Computed values

| Formula | Space group | System | experiment | Method | Remark | Result |
|---|---|---|---|---|---|---|
| yttrium silver telluride YAgTe2 | Pnma | - | YAgTe2 (trigonal, CuScS2 type, P3m1): density = 6.6 g/cm³ (X-ray) | r²SCAN | - | density 6.03 g/cm³; decomposition energy ΔEd (compound minus competing phases) 9 meV atom⁻¹; cohesive energy (E_coh) 3.97 eV atom⁻¹ |
| B2 ruthenium monosilicide | - | (2 1 1) slab | - | PBE | - | E_vac − EF 4.6 eV |
| KTaB2O6 | R-3 | - | - | r²SCAN | - | calculated Eg 4.0 eV |
| intermetallic BaScSn | I4/mmm | face: (0 0 1) | - | r2SCAN+rVV10 | - | contribution of {001} to the surface area of the equilibrium crystal shape (ECS) 51 % |
| rubidium hexafluorobismuthate (RbBiF6) | R-3 | - | - | r²SCAN | - | heat of formation -2.4 eV atom⁻¹ |
| intermetallic ZrGa2Al | I-4m2 | - | - | r²SCAN | - | density 6.20 g/cm³; cohesive energy (E_coh) 4.27 eV atom⁻¹; density of states at the Fermi level 0.27 per eV per atom |
| α-sodium ferrite | - | - | saturation moment per atom = 1.25 μB (in a saturating field, pulsed-field magnetization to 25 T) | r2SCAN+U | - | magnetic moment per atom 0.0 Bohr magnetons per atom |
| ruthenium silicide Ru2Si | Pnma | (0 1 3) slab | - | r²SCAN | - | E_vac − EF 4.8 eV |
| intermetallic La2NiGa | Amm2 | - | - | r²SCAN | - | density 6.51 g/cm³; decomposition energy ΔEd (compound minus competing phases) 70 meV atom⁻¹; cohesive energy (E_coh) 4.26 eV atom⁻¹; density of states at the Fermi level 0.83 per eV per atom |
| gadolinium cobalt germanide GdCo2Ge2 | I4/mmm | - | - | r²SCAN | - | magnetic moment per atom 0.0 Bohr magnetons per atom |
| intermetallic NiPdBi2 | P-3m1 | - | - | r²SCAN | - | heat of formation -0.1 eV atom⁻¹ |
| MgNi2 | P63/mmc | - | MgNi2 (MgNi2 type (C36), P63/mmc): formation enthalpy = -55.3 kJ/mol, or -0.191 eV/atom (298 K) | r²SCAN | - | heat of formation -0.2 eV atom⁻¹ |
| ilmenite NaBiO3 | R-3 | (0001) surface, against: water | - | r²SCAN | - | ionization potential (same functional as the slab calculation) 6.09 eV; electron affinity (EA) from the exchange-correlation functional used for the slab 4.37 eV |
| CuCd7Rh15TiO32 | R3m | - | - | r²SCAN | - | magnetic moment per atom 0.0 Bohr magnetons per atom |
| magnesium gallium selenide (MgGa2Se4) | P-42m | (1 0 0) slab, atoms: as cut | - | r2SCAN+rVV10 | - | semilocal ionization energy 5.73 eV; semilocal electron affinity χ = E_vac − EC 3.88 eV |
| GdIBrCl | Cmc21 | - | - | r2SCAN+rVV10 | - | exfoliation energy 14.2 meV/Å² |
| Ca2InN | P63/mmc | - | Ca2InN (Cmcm): volume = 22.16 Å³/atom (diffraction) | r2SCAN+rVV10 | - | cell volume per atom 23 Å^3/atom |
| SnS with Na impurities at 10^19.6 cm⁻³, grown at 500 °C under conditions corresponding to 0.8 on a scale from anion-poor (0) to anion-rich (1) | - | - | - | HSE (33% exact exchange) defect energies in mass action | - | log10 hole carrier concentration (cm-3) 19.60; log10 of the compensating charge concentration in cm⁻³ 15.73; chemical-potential supersaturation -0.0759 eV |
| Nb3ICl6 | I4/mmm | - | - | HSE06 | - | calculated minimum direct energy gap 1.04 eV |
| titanium niobium selenide TiNbSe4 | Cm | - | - | r2SCAN+rVV10 | - | heat of formation -1.1 eV atom⁻¹ |
| ScBaNaGe2O7 | P-1 | - | - | r²SCAN | - | density 4.48 g/cm³; cohesive energy (E_coh) 5.47 eV atom⁻¹ |
| Rb3RaH5 | P-3m1 | - | - | r²SCAN | - | cell volume per atom 25 Å^3/atom |
| MnVO5 | Cm | - | - | r2SCAN+U | - | heat of formation -1.7 eV atom⁻¹ |
| titanium nitride Ti4N5 | C2/m | - | - | PBE | - | cell volume per atom 10 Å^3/atom |
| mercury molybdenum sulfide HgMo6S8 | R-3 | - | - | r²SCAN | - | heat of formation -0.7 eV atom⁻¹ |
| barium lanthanum gold germanide BaLa2Au3Ge3 | P-6m2 | (0001) slab, another cut | - | PBE | - | specific surface energy 0.9 J/m^2 |
| tungsten technetium germanide WTc2Ge | Fm-3m | - | - | r2SCAN+rVV10 | - | cell volume per atom 14 Å^3/atom |
| WS2, doped with 10^20.34 cm⁻³ Nb, grown at 650 °C with anion share 0.3 | - | - | - | VASP (PBEsol with hybrid band edges) | an upper limit | log10 of the compensating charge concentration in cm⁻³ 12 |
| rhenium phosphide ReP2 | Pnnm | - | ReP2 (cubic): density = 8.83 g/cm³ | r²SCAN | - | density 9.03 g/cm³; decomposition energy ΔEd (compound minus competing phases) 88 meV atom⁻¹; density of states at the Fermi level 0.39 per eV per atom |
| rubidium beryllium vanadium oxide RbBeVO4 | F-43m | - | - | PBE0 | - | calculated Eg 5.8 eV |
| CuBSeS | Pna21 | - | - | the study of doping limits (r2SCAN, against HSE06's band edges) | - | Fermi-level limit for hole doping, measured upward from the top of the valence band -0.75 eV; n-type Fermi-level limit below EC 1.90 eV |
| calcium zinc oxide Ca5ZnO6 | C2/m | - | - | NEVPT2 | - | Ni(II) ³T2 crystal-field band energy 0.80 eV; Ni²⁺ ³A_2 → ³T_1(F) transition energy 1.38 eV; energy of the ³T_1(³P) absorption band of Ni²⁺ 3.03 eV |